Within HSE06, sodium lanthanum titanate [R3, no. 146] (remark: without LO-TO splitting) is found to have a maximum zone-center phonon frequency (no LO-TO splitting) of 852 1/cm.
Within CAM-B3LYP, ilmenite-type calcium tin oxide (-3% strain along the [11-20] axis, no transverse cell relaxation) (remark: doubtful: the step to a band edge, which was taken from another method's bands, may not hold here) is found to have a calculated band-gap energy of 8.18 eV. Experiment gives unstrained CaSnO3 (R-3) a band gap of 4.4 eV (powder, optical absorption).
Sr2LaNbO6 [C2/m] was studied in WC, where its calculated lowest direct band-gap energy E_dir equals 3.424 eV.
Within r2SCAN, CsK3H4 [I4/mmm] (at 3 GPa) is found to have a lowest zone-center optical phonon frequency (negative if imaginary) of 33.41 1/cm, a ⟨ε∞⟩ of 2.835, a static refractive index n(0) averaged over directions of 1.684 and a refractive index difference ne − no of -0.010.
KLuO2 [R-3m, no. 166] was studied in r2SCAN, where its cell volume per atom equals 15.2 Å³ per atom.
Ni4InAl3 [P4/mmm] was studied in PBEsol, where its bulk modulus equals 161 GPa.
Cs2AuCdI [P4/nmm] (at 8 GPa) was studied in HSE06 (remark: without LO-TO splitting), where its maximum zone-center phonon frequency (no LO-TO splitting) equals 134 1/cm.
SrGa2P2 [P6_3/mmc, no. 194] was studied in r²SCANh, where its calculated lowest direct band-gap energy E_dir equals 1.301 eV.
Fe3Ti2Si [P-3m1, no. 164] was studied in PBEsol, where its enthalpy of formation equals -0.69 eV per atom. As measured, Fe3Ti2Si (alloy, P63/mmc) has a formation enthalpy of -335.4 kJ/mol (isoperibolic calorimetry).
BaMgCu2 [R3m, no. 160] was studied in PBEsol, where its Debye temperature ΘD from the average sound velocity equals 202.2 K.
Within RPA@r²SCAN, Ta2Cr3Mn [R-3m] is found to have an enthalpy of formation of -0.15 eV per atom.
Within r2SCAN, AlGa2N3 [Imm2, no. 44] (remark: without LO-TO splitting) is found to have a maximum zone-center phonon frequency (no LO-TO splitting) of 718 1/cm.